When PbCl2-type barium diiodide is calculated with PET-OMAD-S (machine-learned potential), the average volume per atom is 40.5 Å^3/atom. As measured, it has a volume of 42.18 Å³/atom (diffraction).

We ran revPBE on rhombohedral Cu-Bi compound CuBi (space group #166) and found that its density of states N(E) averaged over approximately E_F ± 0.2 eV is 0.469 states/eV per atom and its average electron speed at the Fermi level is 11.74 10⁵ m/s.

We ran PBE on monoclinic Si3GeSn2 (space group #8) and found that its calculated band gap E_g is 0.00 eV.

We ran PBE on Cd3ZnS3Se (space group R3m) and found that its modulus of rigidity (Hill average) is 19.81 GPa, its Hill Young's modulus E_H is 53.09 GPa, its second-order elastic constant C11 is 85.96 GPa, its second-order elastic constant C12 is 41.26 GPa and its second-order elastic constant C13 is 37.35 GPa.

We ran PBEsol on rock-salt manganese monoxide (remark: not the ground state; doubtful) and found that its D_calc is 5.756 g/cm3. Measurements on it find a density of 5.4 g/cm³ (298 K).

When cubic Eu-Hg-Al compound Eu2HgAl (space group #225) is calculated with LDA, the calculated band gap E_g is 0.00 eV.

We ran GW (G0W0 from PBE) on 2H-tin(IV) sulfide (under biaxial strain of +2.4% in the (0001) plane, other dimensions fixed) and found that its calculated E_g^dir is 2.064 eV. When unstrained SnS2 (P-3m1) is measured, the smallest direct gap is 2.88 eV (optical measurement).

When orthorhombic Ta-W compound TaW3 (space group #65) is calculated with PBEsol, the unit-cell parameter a is 3.176 Å, the lattice parameter b is 4.505 Å, the c lattice constant is 8.982 Å, the D_calc is 18.93 g/cm3 and the average distance from each atom to its closest neighbor is 2.725 Å.

When hexagonal lanthanum(III) oxide (at 3 GPa) is calculated with r2SCAN, the calculated band gap E_g is 4.25 eV. Measurements on La2O3 (P-3m1) at ambient pressure find a band gap of 6.0 eV (approximate).

We ran PBEsol on monoclinic GeSn2N4 (space group #11) (strained +1.8% in shear between [100] and [010]) and found that its average distance from each atom to its closest neighbor is 1.923 Å, its shortest center-to-vertex distance in the N coordination polyhedron is 1.833 Å and its maximum first-shell N–neighbour separation r_max is 2.061 Å.

We ran PBE+D3 on beta-indium(II) selenide (space group #194) (under biaxial strain of +1.6% in the (0001) plane, other dimensions fixed) (remark: without LO-TO splitting) and found that its highest phonon wavenumber at q = 0 (without LO–TO splitting) is 219 cm^-1. Experiment gives unstrained InSe (P63/mmc) a highest zone-centre phonon of 227 cm⁻¹ (micro-Raman at room temperature).

We ran PET-OMat-S (machine-learned potential) on trigonal Cd3MgZn2O6 (cadmium magnesium zinc oxide) (space group #157) and found that its average volume per atom is 14.6 Å^3/atom.

We ran MACE-MPA-0 (machine-learned potential) on trigonal VSnS2Se2 (space group #156) (remark: doubtful: it includes the strain energy of another functional's geometry) and found that its formation energy is -0.47 eV atom⁻¹.

When Ag2InGaTe4 (space group Aem2) is calculated with PET-OMat-S (machine-learned potential), the average volume per atom is 33.6 Å^3/atom.

We ran SevenNet-l3i5 (machine-learned potential) on tetragonal KLiTe (potassium lithium telluride) (space group #129) ((001) in-plane biaxial strain of +2%) and found that its average volume per atom is 31.0 Å^3/atom. In experiments on unstrained KLiTe (P4/nmm), the volume is 30.12 Å³/atom (diffraction).

We ran PBE on tetragonal ordered Mg0.5Zn0.5Te (space group #115) and found that its lowest q = 0 optical phonon frequency ν_opt (minus sign if imaginary) is 56.97 cm^-1.

We ran HSE06@PBE on monoclinic InAlO3 (indium aluminum oxide) (space group #8) and found that its calculated band gap E_g is 3.68 eV.

We ran HSE06 on Ba3ZrTi2O9 (space group Pmm2) (at 8 GPa) and found that its calculated E_g^dir is 3.952 eV.

We ran EAM (force field) on rhombohedral Co-Ag compound Co2Ag3 (space group #166) and found that its modulus of rigidity (Hill average) is 49.20 GPa, its Hill Young's modulus E_H is 132.4 GPa, its second-order elastic constant C11 is 224.2 GPa, its second-order elastic constant C12 is 109.2 GPa, its second-order elastic constant C13 is 95.46 GPa and its second-order elastic constant C33 is 234.4 GPa.

We ran PBEsol on orthorhombic VCoSi (vanadium cobalt silicide) (space group #62) (strained +1.12% in shear between [001] and [010]) and found that its average distance from each atom to its closest neighbor is 2.304 Å, its shortest center-to-vertex distance in the Co coordination polyhedron is 2.215 Å and its maximum first-shell Co–neighbour separation r_max is 2.256 Å.

We ran PET-MAD-S 1.6 (machine-learned potential) on orthorhombic InAlNAs (space group #25) (remark: without LO-TO splitting) and found that its highest phonon wavenumber at q = 0 (without LO–TO splitting) is 558 cm^-1.

We ran PBEsol on trigonal NbTa5C6 (niobium tantalum carbide) (space group #164) and found that its formation energy is -0.67 eV atom⁻¹.

When Ca4BiAs (space group I4mm) (at 1 GPa) is calculated with PBEsol, the average volume per atom is 28.6 Å^3/atom.

We ran PBE on tetragonal La2CoO4 (space group #139) (+2% uniaxial deformation along [100], cell otherwise fixed) and found that its average distance from each atom to its closest neighbor is 2.157 Å, its shortest center-to-vertex distance in the O coordination polyhedron is 1.918 Å and its maximum first-shell O–neighbour separation r_max is 2.328 Å.

We ran WC on hcp ruthenium metal (space group #194) ((11-20) in-plane biaxial strain of -3.6%) and found that its density of states N(E) averaged over approximately E_F ± 0.2 eV is 0.760 states/eV per atom, its average electron speed at the Fermi level is 6.755 10⁵ m/s, its ΔE vs. the undeformed cell is 85.82 meV atom⁻¹ and its average in-plane stress (tensile positive) is -29.08 GPa.

We ran r2SCAN on trigonal ordered Cd0.5Zn0.5O (space group #156) and found that its formation energy is -1.37 eV atom⁻¹.

When tetragonal ordered PbS0.25Se0.75 (space group #123) (-4.5% uniaxial deformation along [001], cell otherwise fixed) is calculated with PBEsol (remark: doubtful), the ΔE vs. the undeformed cell is 29.85 meV atom⁻¹.

When LiBaBi (space group P-62m) (+2% uniaxial strain along [0001]) is calculated with PBE+D3, the average volume per atom is 34.2 Å^3/atom.

When hexagonal Au-Cu-Sn compound Au2CuSn3 (space group #194) (under biaxial strain of -2.25% in the (0001) plane, other dimensions fixed) is calculated with PBE, the calculated band gap E_g is 0.00 eV.

When orthorhombic Nb2WCrN4 (niobium tungsten chromium nitride) (space group #38) ((001) in-plane biaxial strain of +2%) is calculated with PBEsol, the magnetic moment is 0.20 μB/atom.

We ran r2SCAN on monoclinic IrCo3GeSi3 (space group #6) and found that its magnetic moment is 0.16 μB/atom.

When tetragonal yttrium orthotantalate (space group #115) is calculated with LDA, the D_calc is 8.423 g/cm3, the average distance from each atom to its closest neighbor is 2.092 Å, the unit-cell parameter a is 3.533 Å, the c lattice constant is 5.274 Å and the mean bond length between the Y site and its 4 nearest neighbours is 2.165 Å. In experiments on YTaO4 (phase not stated), the density is 7.5 g/cm³ (Nb-activated phosphor).